Calculated properties

r2SCAN meta-GGA predicts that K2MnCl6 in Fm-3m has a volume of 25.3 Å³ per atom. Experiment gives it a volume of 24.92 Å³/atom (diffraction).
r²SCAN+D4 predicts that COS in R3m has a volume of 21.0 Å³ per atom.
r2SCAN meta-GGA predicts that Au2Sn3Sb in R-3 has a volume of 25.1 Å³ per atom.
r2SCAN meta-GGA gives Al2MoO6 in P4_2/mnm a volume of 9.6 Å³ per atom.
r2SCAN meta-GGA predicts that Sc2MnFe3 in P63/mmc has a volume of 14.9 Å³ per atom.
r2SCAN meta-GGA gives high-pressure delta-V2O5 a volume of 10.2 Å³ per atom. In experiments on V2O5 (Pmmn), the volume is 12.65 Å³/atom (diffraction).
r2SCAN meta-GGA gives Mn4FeCl10 in Pnnm a volume of 21.8 Å³ per atom.
r2SCAN meta-GGA predicts that Co8S7 in Amm2 has a volume of 18.3 Å³ per atom.
r2SCAN meta-GGA gives NbMo4SiB2 in I4/mcm a volume of 12.9 Å³ per atom.
DFT (PBE) gives Ni2B in I4/mcm a volume of 8.8 Å³ per atom. In experiments on it, the volume is 8.82 Å³/atom (diffraction).
r²SCAN+rVV10 predicts that NaMnF4 in C2/m has a volume of 12.6 Å³ per atom. As measured, NaMnF4 (P21/c) has a volume of 12.78 Å³/atom (diffraction).
DFT (PBE) gives Cs3NaPb4 in Cmcm a volume of 46.9 Å³ per atom. When Cs3NaPb4 (Cmcm) is measured, the volume is 43.46 Å³/atom (diffraction).
r²SCAN+rVV10 predicts that BaSb2N4 in P2_1 has a volume of 18.4 Å³ per atom.
r²SCAN+rVV10 predicts that PbSnSeS in P2_1/m has a volume of 26.6 Å³ per atom.
r2SCAN meta-GGA gives CaBe(CO3)2 in C2 a volume of 12.7 Å³ per atom.
r2SCAN meta-GGA predicts that CsH4F5 in Fdd2 has a volume of 14.4 Å³ per atom.